With r2SCAN+D3(BJ), we obtain for laitakarite (Bi4Se3) [R-3m] (+1.2% uniaxial strain along [0001]) a volume of 31 Å³ per atom. When unstrained Bi4Se3 (R-3m) is measured, the volume is 30.08 Å³/atom (diffraction).
With PBEsol, we obtain for M'-LuTaO4 [P2/c] (+0.75% biaxial strain in the (010) plane) a volume of 12 Å³ per atom. When unstrained LuTaO4 (P2/c) is measured, the volume is 11.92 Å³/atom (diffraction).
With r2SCAN, we obtain for Pt$_3$Ni$_3$GeSi$_5$ [P4mm] a volume of 13 Å³ per atom.
Calculations on InBi [P$\bar{6}$m2] with PBEsol yield a volume of 29 Å³ per atom. In experiments on InBi (P4/nmm), the volume is 29.88 Å³/atom (diffraction).
Calculations on WAs [Cmcm] (-1.5% equibiaxial strain in (001)) with PET-OMAD-S (machine-learned potential) yield a volume of 15 Å³ per atom.
With HSE06, we obtain for Pb2Hg2SSe3 [P3m1] a volume of 33 Å³ per atom.
Calculations on HfMo3V2N6 [P3m1] with r2SCAN yield a volume of 10 Å³ per atom.
Calculations on Cu$_4$ZnHgGe$_2$S$_2$Se$_6$ [Cm] (-1.5% equibiaxial strain in (001)) with SevenNet-l3i5+D3(BJ) (machine-learned potential) yield a volume of 21 Å³ per atom.
Calculations on Ba$_2$Pt$_3$CuSn$_4$ [P$\bar{4}$m2] (ε_[001] = +3%, uniaxial) with r2SCAN yield a volume of 24 Å³ per atom.
With PET-MAD-S 1.6 (machine-learned potential), we obtain for Lu2Pt [Pnma] a volume of 23 Å³ per atom.
With PBEsol, we obtain for Hf$_3$In$_2$ [R$\bar{3}$m] (under 0.5 GPa pressure) a volume of 21 Å³ per atom.
With r2SCAN+D3(BJ)-ATM, we obtain for Sc$_4$P$_3$S [Cmmm] (+1.6% equibiaxial strain in (100)) a volume of 19 Å³ per atom.
Calculations on AsO$_2$ [Pmna] with vdW-DF-C09 (remark: doubtful: it relaxed to a cell whose proportions differ from the given one's by over 8%) yield a volume of 14 Å³ per atom. When AsO2 (Pnma) is measured, the volume is 13.63 Å³/atom (diffraction).
With PBEsol, we obtain for Pt$_5$Ni$_2$Si$_2$Ge$_2$ [P3m1] a volume of 15 Å³ per atom.
With HSE06, we obtain for FeRh$_2$Se$_4$ [P$\bar{1}$] (remark: doubtful: the cell isn't fully relaxed) a volume of 19 Å³ per atom.
With PBEsol, we obtain for Sr4Zn8SnGeSi6 [I-42m] (at 7.5 GPa) a volume of 18 Å³ per atom.
Calculations on MgPb$_4$S$_4$Se [R3m] with r2SCAN yield a volume of 25 Å³ per atom.
With LAK, we obtain for Ta$_2$Cd [I4/mmm] a volume of 20 Å³ per atom.
With HSE06+D3, we obtain for Sc$_2$Sb$_2$Se$_3$Te$_3$ [Pm] (under 2 GPa pressure) a volume of 27 Å³ per atom.
With PBEsol, we obtain for NbV$_7$B$_8$ [C2] (+1% equibiaxial strain in (001)) a volume of 9 Å³ per atom.
Calculations on BaZn$_2$Si [Cmcm] with HSE06 yield a volume of 23 Å³ per atom.
Calculations on RuCuAl [Imma] (ε_[001] = +1%, uniaxial) with r2SCAN yield a volume of 13 Å³ per atom.
With r2SCAN, we obtain for Sr$_4$CaCd [P4/mmm] a volume of 46 Å³ per atom.
With r2SCAN, we obtain for CaGeAs$_2$ [I$\bar{4}$2d] a volume of 26 Å³ per atom.
Calculations on In$_8$N$_7$Sb [P$\bar{4}$m2] with HISS+SOC yield a volume of 17 Å³ per atom.
Calculations on C6H8B2O4 [P-1] with r2SCAN+D3(BJ) yield a volume of 9 Å³ per atom. Experimentally, it has a volume of 9.30 Å³/atom (293 K, diffraction).
With PBEsol, we obtain for WCo3 [P4/mmm] a volume of 12 Å³ per atom. Experiment gives WCo3 (P63/mmc) a volume of 11.69 Å³/atom (diffraction).
Calculations on Li$_4$CdN$_2$ [C2/m] (+2.4% equibiaxial strain in (0001)) with r2SCAN+D4 yield a volume of 11 Å³ per atom.
With r2SCAN, we obtain for V$_5$RuGe$_2$ [P$\bar{4}$m2] a volume of 13 Å³ per atom.
Calculations on Pb$_3$Sn$_3$S$_4$Se$_2$ [P3m1] with CAM-B3LYP (remark: doubtful: it relaxed to a cell whose proportions differ from the given one's by over 8%) yield a volume of 29 Å³ per atom.
Calculations on HfVSe$_3$Te [P3m1] with vdW-DF2 yield a volume of 28 Å³ per atom.
Calculations on Al$_3$NiRu [P3m1] with MS0 yield a volume of 14 Å³ per atom.